DFT results

At the r²SCAN+D3(BJ) level, a $\mathrm{Vac_{Se}}^{0}$ center (site 2 of 6) in trigonal ordered Hf$_{0.8}$Ti$_{0.2}$S$_{0.8}$Se$_{1.2}$ (space group P3m1) (45-atom cell, from the pure elements) shows a defect formation enthalpy ΔH$_f$ of 4.02 eV. According to GW (G₀W₀@r²SCAN), a $\mathrm{Ru_{Ga}}$ center in delafossite copper(I) gallium oxide (space group R-3m) (14.3% Ru) has a calculated maximum gap around the Fermi energy of 1.495 eV and a calculated electronic gap between occupied and empty levels of 1.495 eV. Measurements on undoped CuGaO2 (R-3m) find a band gap of 2.55 eV (powder, optical absorption). At the DFT-LDA level, a $\mathrm{As_{Si}}$ center (next to 2 Ir, 2 Ni, 2 Pt and 2 Si) in monoclinic IrPtNi$_2$Si$_4$ (space group Pm) (12.5% As) shows a DOS near E$_F$ (about ±0.4 eV) of 0.307 states/eV per atom. According to DFT (PBEsol), the (100) monoclinic Hf$_3$C$_2$O surface (space group C2/m) (9.7 Å film) has a DOS near E$_F$ (about ±0.2 eV) of 0.476 states/eV per atom.